First-principles data

[GFN1-xTB (tight binding)] Al₃P₂As (P3m1, no. 156): V/N = 21 Å³ per atom
[r2SCAN meta-GGA] β′-AgZn (Pm3̄m, no. 221) (remark: doubtful): average Fermi velocity = 14.67 10⁵ m/s
[GGA-PBEsol] MgZn4O5 (P63mc): calculated bandgap energy = 1.0 eV [measured: Mg0.2Zn0.8O (wurtzite, P63mc): band gap 3.58 eV (film, 300 K, UV-Vis transmittance and reflectance)]
[r2SCAN meta-GGA] nickel (Ni) (P6₃/mmc, no. 194), NSP calculation (remark: doubtful: it includes the strain energy of another functional's geometry): energy with respect to the ferromagnetically initialized state = 116.2 meV per Ni atom
[optB88-vdW] ordered HgSe₀.₅Te₀.₅ (R3m, no. 160): lowest optical phonon frequency at Γ (imaginary shown as negative) = 16.03 1/cm
[PBEsol+D3] ordered Cd₀.₅Zn₀.₅Te (P3m1, no. 156), -0.75% (0001) biaxial strain: electron effective mass = 0.09 m0
[LAK] KIn₂CP (P4mm, no. 99), -2.25% biaxial strain in (110), no Poisson relaxation: calculated bandgap energy = 0.2 eV
[GGA-PBE] K₈GaNbO₈ (C2/m, no. 12): heat of formation = -1.5 eV atom⁻¹
[DFT-LDA] PdGeAs (F4̄3m, no. 216): V/N = 18 Å³ per atom
[GGA-PBE] Al₁₂As₉SbP₂ (Pm, no. 6), +1.2% (010) biaxial strain: V/N = 24 Å³ per atom
[GGA-PBEsol] SnPbSTe (R3m): V/N = 28 Å³ per atom
[GGA-PBE] cesium oxide (Cs₂O) (R3̄m, no. 166) (remark: doubtful): static k value = 12
[PET-OMAD-S+D3(BJ) (machine-learned potential)] ZrSnS4 (P2/m), -2% uniaxial strain along [001]: elastic strain energy = 2.488 meV/atom, longitudinal stress in uniaxial tension (+) or compression (−) = -1.969 GPa
[GGA-PBEsol] LuPtSn₂ (P4/mmm, no. 123): lattice parameter a = 4.395 Å, length of lattice vector c = 4.255 Å, D_calc = 12.27 g/cc, average nearest-neighbor distance ⟨dNN⟩ = 3.059 Å
[PET-OMat-S (machine-learned potential)] beta-tin silicon (I4₁/amd, no. 141): lowest optical phonon frequency at Γ (imaginary shown as negative) = 121.0 1/cm
[vdW-DF-C09] Ba₂TlReO₆ (Fm3̄m, no. 225): electron effective mass = 1.29 m0
[GGA-PBE] boron phosphide (BP) (Fm3̄m, no. 225) (remark: doubtful: it includes the strain energy of another functional's geometry): energy relative to zinc blende = 1064 meV/atom
[HSE06@PBE] ordered K₀.₅Rb₀.₅YCdAs₂ (Cm, no. 8), +3% (001) biaxial strain: calculated smallest direct gap = 1.198 eV
[PET-MAD-S 1.6 (machine-learned potential)] HfZrN2 (P-6m2): V/N = 12 Å³ per atom
[HSE06@PBE] ordered Mo₀.₅W₀.₅O₃ (P4mm, no. 99), uniaxial strain ε = -1.2% along [110] (remark: doubtful: the cells may differ in a second way, such as a distortion that only some of them made, so their differences needn't come from the stated change): calculated bandgap energy = 1.4 eV
[MACE-MPA-0 (machine-learned potential)] SiGe5Sb8 (Pm): heat of formation = 0.3 eV atom⁻¹
[r2SCAN meta-GGA] Ta₄Ru₂C₃N₃ (P6̄2m, no. 189), with the lattice vectors of Ta₄Nb₂C₃N₃: calculated bandgap energy = 0.0 eV
[r2SCAN meta-GGA] titanium orthosilicate (TiSiO₄) (C2, no. 5), uniaxial strain ε = +3% along [001]: V/N = 19 Å³ per atom
[GGA-PBEsol] CuInC₂O₆ (R3̄, no. 148) (remark: doubtful: the gap is so narrow that the bands may be inverted): reciprocal of the direction-averaged inverse hole effective mass = 5.627 m0